Computed values

Fe2CoPt [I-4m2], (100) surface, 3.6 Å film by PBEsol -> work function 4.6 eV
V2Cr2GaSe8 [Imm2], (110) surface, 15.1 Å film by PBEsol -> net magnetic moment 0.4 μB/atom
IrMgLi₂ [P-43m], Ca(Mg) (next to 4 Ir, 4 Li and 6 Mg), 1 in 8 by r2SCAN -> lattice constant a 6.202 Å, mean distance from the doped site to its 14 nearest neighbours 3.002 Å, change in volume per atom 2.392 %
SrMg2SnSi [I4mm], Ge substituting for Sn, 1 in 5 by OFR2 (remark: doubtful: it includes the strain energy of another functional's geometry) -> substitution energy -0.1 eV
Ga₄In₄S₃Se₅ [P3m1], V(Se)⁰ (site 1 of 5), 48-atom cell by DD-RSH-CAM (remark: doubtful: the k-mesh, or the interpolation on it, may be too coarse) -> calculated widest gap near the Fermi level 1.536 eV, calculated gap between filled and empty levels 1.536 eV
AlNi(11-20) surface [P3m1], 8.2 Å film by PBEsol -> work function 4.3 eV; vs expt.: AlNi (CsCl structure (B2), Pm-3m): work function = 4.81 eV ((110) face, photoemission low-energy cutoff)
Ru4CuAl5 [P4/m], (110) surface, 9.3 Å film by vdW-DF2 (remark: doubtful: it includes the strain energy of another functional's geometry) -> surface energy 2.3 J/m2
BiTeO4 [Cc] by r2SCAN -> lattice constant a 12.84 Å, lattice constant b 5.607 Å, lattice constant c 10.29 Å
PtSO4 [Cmcm] by PBEsol -> calculated band gap 0.0 eV
InV₂(100) surface [I4/mmm], 7.9 Å film by LDA (remark: doubtful: it includes the strain energy of another functional's geometry) -> surface energy 2.4 J/m2
wolframite-type MgMoO4 [P2/c], Te substituting for Mo, 12.5% Te by HSE06 -> calculated widest gap near the Fermi level 4.127 eV, calculated gap between filled and empty levels 4.127 eV; vs expt.: undoped MgMoO4 (C2/m): band gap = 4.97 eV (single crystal, optical absorption edge)
CuNiZr₄(101) surface [P4/mcc], 8.0 Å film by HISS+SOC -> calculated band gap 0.0 eV
θ-TaN [P-6m2] by vdW-DF -> density of states within about 0.4 eV of the Fermi level 0.058 states/eV per atom
Nb₂BaO₆ [Pbam] by r2SCAN -> mean electron effective mass 1.01 m_e
Sc4TaN5 [Immm] by vdW-DF2 -> density of states within about 0.4 eV of the Fermi level 0.218 states/eV per atom
Mo₂O₂ICl₇ [P1] by vdW-DF-C09 (remark: doubtful: the cell and its end members may not have kept one structure) -> energy of mixing from MoOCl4 and MoOI4 in the I4 structure 9.219 meV/atom
In₂TeSe [R-3m], V(In)⁰, 28-atom cell, from the pure elements by r²SCAN+D3(BJ) (remark: doubtful: it includes the strain energy of another functional's geometry) -> formation energy 0.2 eV
Ni₃Co₃La₃As₅P [P1], middle pair by LDA -> density of states within about 0.4 eV of the Fermi level 0.625 states/eV per atom
Be₂MgTe₃(010) surface [Cc], 18.9 Å film by PBEsol+D3(BJ) -> ionization energy 5.3 eV
AuPdLa₂Mg₄ [Amm2], Cu(Au), 1 in 4 by HSE06 -> density of states within about 0.4 eV of the Fermi level 0.486 states/eV per atom
Sn₂FeZr₆ [P-62m] by LDA (remark: doubtful: the average over energy may be far from the value at the Fermi level itself, and can even change the other way) -> density of states within about 0.4 eV of the Fermi level 1.066 states/eV per atom
Cu₄Ba₃P₄ [P-3m1], Pᵢ⁰, 33-atom cell, from the pure elements by r2SCAN -> formation energy 0.3 eV
NbFe2In [Fm-3m], neutral In-on-Nb antisite, 32-atom cell by PBEsol -> mean outward shift of the defect site's first shell of neighbours 0.035 Å, largest shift of a host atom 0.035 Å
GaP(001) surface [P4₂/mnm], 5.8 Å film by HSE12 -> calculated smallest direct gap 1.865 eV; vs expt.: bulk GaP (F-43m): smallest direct gap = 2.78 eV (298 K, at zone centre)